Calculated properties

Mg$_4$BC (space group P$\bar{3}$m1), 0% unlike-species pairs, P$\bar{3}$m1 ordering by PBEsol → volume per atom 14.9 Å3/atom
C$_{16}$H$_4$Cl$_4$N$_4$ (space group P$\bar{1}$), at p = 6 GPa by MACE-MPA-0+D3(BJ) (machine-learned potential) (remark: doubtful: it relaxed to a cell whose proportions differ from the given one's by over 8%) → volume per atom 10.6 Å3/atom; vs expt.: C16H4Cl4N4 (P-1) at ambient pressure: volume 12.89 Å³/atom (296 K, diffraction)
FrRb$_2$TaTe$_4$ (space group I$\bar{4}$2m) by SOGGA11 → volume per atom 60.4 Å3/atom
AgSi$_2$Bi$_2$As (space group Cc) by PBEsol → volume per atom 27.4 Å3/atom
ordered Si$_{0.25}$Ge$_{0.75}$ (space group P3m1), (0001)-plane biaxial strain: +3% by PBEsol → volume per atom 23.1 Å3/atom
ordered Ge$_{0.4}$Si$_{0.6}$ (space group Imma) by r2SCAN → volume per atom 21.1 Å3/atom
Ga$_5$N$_3$Sb$_2$ (space group R3m) by PBEsol → volume per atom 16.4 Å3/atom
SnSi$_4$C (space group P3m1), (0001)-plane biaxial strain: -3% by r2SCAN+rVV10 → volume per atom 17.2 Å3/atom
white tin (tin), +1.2% [001] uniaxial strain by SG4 → volume per atom 26.7 Å3/atom; vs expt.: unstrained Sn (I41/amd): volume 27.05 Å³/atom (diffraction)
Mg$_3$La$_3$CoPd$_2$ (space group P$\bar{6}$2m) by r2SCAN → volume per atom 23.3 Å3/atom
PS (space group P-3m1) by LDA (remark: doubtful: it relaxed to a cell whose proportions differ from the given one's by over 8%) → volume per atom 16.8 Å3/atom; vs expt.: PS (C2/c): volume 23.57 Å³/atom (diffraction)
Zr$_6$GeBi$_2$ (space group P$\bar{6}$) by r2SCAN → volume per atom 22.9 Å3/atom